Computed values

When wurtzite Al0.75Sc0.25N with 6.25% Zn on the cation sublattice compensated by V_N on 2.08% of N sites (stress-free, one quasi-random Al33Sc12Zn3N47 cell) is calculated with HSE (remark: not checked against measurements), the unit-cell edge length a is 3.238 Å and the c lattice parameter is 5.033 Å. We ran r²SCAN on SrIrGe3 (No. 107) and found that its lattice parameter along the a axis is 4.478 Å and its unit-cell parameter c is 10.101 Å. When gallium-doped Al0.75Sc0.25N, hexagonal BN-like polymorph with planarity enforced, 16.7% cation-site doping (clamped to the wurtzite phase's (0001) plane at -2% biaxial strain, one quasi-random Al28Sc12Ga8N48 cell) is calculated with LDA (remark: not checked against measurements), the unit-cell edge length a is 3.143 Å and the c lattice parameter is 4.606 Å. We ran HSE on polar orthorhombic HfO2 (space group 29) with cation-site Tm at 12.5% and compensating O vacancies on 3.12% of the O sublattice (stress-free, one quasi-random Hf28Tm4O62 cell) (remark: not checked against measurements) and found that its unit-cell edge length a is 5.253 Å, its b lattice parameter is 5.068 Å and its c lattice parameter is 5.118 Å. When Hf0.5Zr0.5O2:Ge (Pca2₁, Ge on 6.25% of cation sites) ((111) film at -2% biaxial strain, one quasi-random Hf15Zr15Ge2O64 cell) is calculated with LDA (remark: not checked against measurements), the unit-cell edge length a is 5.174 Å, the b lattice parameter is 4.937 Å and the c lattice parameter is 4.968 Å. We ran GGA-PBEsol on wurtzite Al0.75Sc0.25N with Mg on 2.08% of the cation sites and O on 2.08% of the anion sites (stress-free, one quasi-random Al35Sc12MgN47O cell) (remark: not checked against measurements) and found that its unit-cell edge length a is 3.228 Å and its c lattice parameter is 4.998 Å. We ran GGA-PBEsol on indium-doped AlN, hexagonal BN-like polymorph with planarity enforced, 33.3% cation-site doping (clamped to the wurtzite phase's (0001) plane at -2% biaxial strain, one quasi-random Al32In16N48 cell) (remark: not checked against measurements) and found that its unit-cell edge length a is 3.181 Å and its c lattice parameter is 5.344 Å. Measurements on RhTe2 (Pa-3) find a = 6.441 Å (C2, low temperature form). We ran r²SCAN on pyrite-type rhodium ditelluride and found that its lattice parameter along the a axis is 6.502 Å. Experiment gives Y6Pt13Al4 (Im-3m) a = 9.442 Å (293 K, diffraction). We ran r²SCAN on Y6Pt13Al4 (No. 229) and found that its lattice parameter along the a axis is 9.486 Å. When perovskite SrTiO3 with 1 La for Sr and 1 Li for Sr in 8 formula units (lowest arrangement found, stress-free, space group Amm2, pseudocubic axes a ≤ b ≤ c) is calculated with GGA-PBEsol (remark: not checked against measurements), the unit-cell edge length a is 3.848 Å, the b-axis lattice constant is 3.904 Å, the unit cell parameter c is 3.904 Å, the volume per f.u. is 58.65 Å3, the mean angle subtended at a shared anion by adjacent octahedral cations is 165.9 deg and the max. cell-angle deviation from 90° is 0.6 deg. We ran r²SCAN+rVV10 on polar orthorhombic HfO2 (space group 29) with cation-site Sr at 3.12% and compensating O vacancies on 1.56% of the O sublattice ((001) film at +3% biaxial strain, one quasi-random Hf31SrO63 cell) (remark: not checked against measurements) and found that its unit-cell edge length a is 5.401 Å, its b lattice parameter is 5.173 Å and its c lattice parameter is 4.990 Å. When sphalerite-type AlN with In occupying 16.7% of the cation sublattice (stress-free, one quasi-random Al40In8N48 cell) is calculated with r²SCAN (remark: not checked against measurements), the unit-cell edge length a is 4.470 Å. Experimentally, SrAg2Si2 (I4/mmm) has a = 4.38, c = 10.48 Å. We ran r²SCAN on SrAg2Si2 (No. 139) and found that its lattice parameter along the a axis is 4.386 Å and its unit-cell parameter c is 10.497 Å. When wurtzite ZnO with Na on 8.33% of the cation sites and Al on 8.33% of the cation sites (stress-free, one quasi-random Zn40Na4Al4O48 cell) is calculated with r²SCAN+rVV10 (remark: not checked against measurements), the unit-cell edge length a is 3.238 Å and the c lattice parameter is 5.196 Å. When Mg-doped rocksalt ZnO with 25% of the cation sites substituted (stress-free, one quasi-random Zn36Mg12O48 cell) is calculated with LDA (remark: not checked against measurements), the unit-cell edge length a is 4.200 Å. When wurtzite-structure AlN with 25% of its cation sites occupied by Y (stress-free, one quasi-random Al36Y12N48 cell) is calculated with LDA (remark: not checked against measurements), the unit-cell edge length a is 3.263 Å and the c lattice parameter is 5.068 Å.